compound, symmetry, case, theory, remark, result, observed
Al3P3S3Tl2, #6, -, DFT-PBEsol, -, bulk modulus K 44 GPa, -
N2Zr3, #166, "uniaxial [1-100] strain of +2.4%, laterally clamped", DFT-PBEsol, -, lowest zone-center optical phonon frequency (negative if imaginary) 94.23 1/cm, -
CoCrN2, #186, lattice fixed to that of CoMoN2, DFT (r2SCAN), -, lowest zone-center optical phonon frequency (negative if imaginary) 70.18 1/cm, -
HfK2O6Ta, #225, -, SevenNet-l3i5 (machine-learned potential), -, enthalpy of formation -2.62 eV/atom, -
HfInNb3Pd, #1, -, PET-MAD-S 1.6 (machine-learned potential), -, atomic volume 18.5 Å³/atom, -
Cu3Au-type Pt3Zr, -, -1.5% (001) biaxial strain, MACE-MPA-0 (machine-learned potential), -, strain energy 8.290 meV/atom; mean biaxial stress (tension positive) -5.506 GPa, -
As2Ga3In2P3, #160, -, PET-OMAD-S (machine-learned potential), -, "elastic stiffness coefficient c44 28.92 GPa; Poisson's ratio (Voigt–Reuss–Hill average) 0.282; empirical-model Hv 5.073 GPa; speed of sound (longitudinal, polycrystalline) 4.766 km s⁻¹; speed of sound (shear waves, polycrystal) 2.627 km s⁻¹; Debye temperature from elastic constants 305.4 K", -
C2Ti2W, #160, -, PET-OMat-S (machine-learned potential), -, Voigt–Reuss–Hill shear modulus 129.4 GPa; polycrystalline Young's modulus (Hill) 326.4 GPa; elastic stiffness coefficient c11 435.3 GPa; elastic stiffness coefficient c12 117.1 GPa; elastic stiffness coefficient c13 134.5 GPa; elastic stiffness coefficient c33 403.5 GPa, -
CrCu5, #65, -, PET-OMat-S (machine-learned potential), not the ground state, atomic volume 12.3 Å³/atom, -
Cd2Nb, #191, -, DFT-PBEsol, -, Debye temperature from elastic constants 282.6 K, -
Cs2S2Se2Sn2Sr, #12, -, DFT (LDA), -, enthalpy of formation -1.17 eV/atom, -
Sc3N2, P-3m1, +1% biaxial strain in the (0001) plane, PET-OMat-S (machine-learned potential), without LO-TO splitting, top zone-centre optical mode 519 1/cm, -
Li2O, #225, +1.5% axial strain in the [001] direction, BLYP, -, atomic volume 8.5 Å³/atom, unstrained Li2O (Fm-3m): volume 8.19 Å³/atom (diffraction)
F6GaY, #225, -, hybrid DFT (HSE06), doubtful, hole effective mass (harmonic mean over directions) 3.805 mₑ, -
monoclinic Ba2BiO6Ta, -, +3% (100) biaxial strain, DD-RSH-CAM, -, calculated direct band gap 4.185 eV, "Ba2BiO6Ta (R-3): band gap 3.2 eV (film, 40 nm, optical absorption)"
Ga2In5P7, #119, -, DFT-PBEsol, -, calculated direct band gap 0.726 eV, -